First-principles data

r²SCAN run on SnGe2Si2C [#8] finished: volume per atom = 19.1 A^3/atom
GGA-PBEsol run on Ca-Pt-Ga compound CaPtGa [#187] finished: volume per atom = 20.8 A^3/atom [measured: CaPtGa (Pnma): volume = 20.14 Å³/atom (diffraction)]
r²SCAN run on Cd2SeTe [#129] finished: volume per atom = 25.7 A^3/atom
PET-MAD-S 1.6 (machine-learned potential) run on hafnium rhodium arsenide HfRhAs [#189] finished: volume per atom = 16.2 A^3/atom
SevenNet-0 (machine-learned potential) run on magnesium manganese nickel nitride MgMnNi2N [#123] finished: volume per atom = 11.4 A^3/atom
GGA-PBEsol run on Al3GaP4S12Se4 [P1] finished: volume per atom = 22.9 A^3/atom
MACE-MPA-0 (machine-learned potential) run on InAl3GaBP6 [#8] finished: volume per atom = 20.2 A^3/atom
r²SCAN run on lanthanum nickel silver antimonide La2Ni4AgSb3 [#115] finished: volume per atom = 19.7 A^3/atom
MACE-MPA-0 (machine-learned potential) run on ZnCd3Hg2O6 [Cm] finished: volume per atom = 15.0 A^3/atom
GGA-PBEsol run on W-Cr compound W7Cr6 [#166] finished: volume per atom = 13.7 A^3/atom
PET-OMat-S (machine-learned potential) run on Hf-Fe compound HfFe5 [#216] finished: volume per atom = 12.9 A^3/atom
GGA-PBEsol run on In2SnS [I-42d] finished: volume per atom = 30.5 A^3/atom
GGA-PBEsol run on Pd-In compound Pd3In [#69] finished: volume per atom = 15.7 A^3/atom
r²SCAN run on Sc2Ti2CBi2 [#139] finished: volume per atom = 19.6 A^3/atom
HSE run on Zr-Ti-Co-Cu compound Zr2TiCo3Cu6 [#69] finished: volume per atom = 13.0 A^3/atom
r²SCAN+D3(BJ)-ATM run on LiCNS [#62] finished: volume per atom = 14.7 A^3/atom
r²SCAN+rVV10 run on HfMo2O8 (hafnium molybdate) [#164] finished: volume per atom = 15.0 A^3/atom
PET-MAD-S 1.6 (machine-learned potential) run on Ca-Au-Sn compound Ca3Au9Sn2 [#12] (remark: doubtful: it relaxed to a cell whose proportions differ from the given one's by over 8%) finished: volume per atom = 21.9 A^3/atom
PET-OMAD-S (machine-learned potential) run on Pb3P2Se6 [#147] finished: volume per atom = 27.7 A^3/atom
r²SCAN run on ZnAl2SiAs4 [#121] finished: volume per atom = 22.2 A^3/atom
r²SCAN run on La4Ni6Pt2SiGe7 [#121] finished: volume per atom = 17.4 A^3/atom
vdW-DF3-opt1 run on AlPTe2Se2 [#1] (remark: doubtful: it relaxed to a cell whose proportions differ from the given one's by over 8%) finished: volume per atom = 28.3 A^3/atom
r²SCAN run on hafnium molybdenum zirconium oxide HfMoZr6O16 [#23] finished: volume per atom = 14.1 A^3/atom
r²SCAN run on niobium cobalt germanide Nb3Co4Ge4 [#71] finished: volume per atom = 13.8 A^3/atom
GGA-PBEsol run on Ru-Pt-Ni-Al compound Ru2PtNiAl4 [#166] finished: volume per atom = 13.0 A^3/atom
HSE12 run on Al-Ni-Pt compound Al9NiPt5 [#146] finished: volume per atom = 15.5 A^3/atom
PBEsol+D4 run on rocksalt americium phosphide finished: volume per atom = 21.5 A^3/atom [measured: volume = 23.29 Å³/atom (diffraction)]
GGA-PBEsol run on zinc lead selenide ZnPbSe2 [#123] finished: volume per atom = 23.8 A^3/atom
r²SCAN run on monoclinic scandium oxyfluoride [#14] finished: volume per atom = 11.5 A^3/atom [measured: volume = 11.46 Å³/atom (diffraction)]
PET-MAD-S 1.6 (machine-learned potential) run on tetragonal CsAuI3 [#139] finished: volume per atom = 41.6 A^3/atom [measured: volume = 41.49 Å³/atom (297 K, diffraction)]
r²SCAN+rVV10 run on Cu-Ga-Sn compound CuGaSn [#166] finished: volume per atom = 18.7 A^3/atom
HSE run on CaAgF3 [R3c] finished: volume per atom = 16.0 A^3/atom